First-principles data

When ordered PbSe₀.₅Te₀.₅ (P4/mmm) is calculated with HSE, the computed bandgap is 0.58 eV. In experiments on PbSe0.5Te0.5 (alloy, Fm-3m), the band gap is 0.3 eV (300 K, optical gap).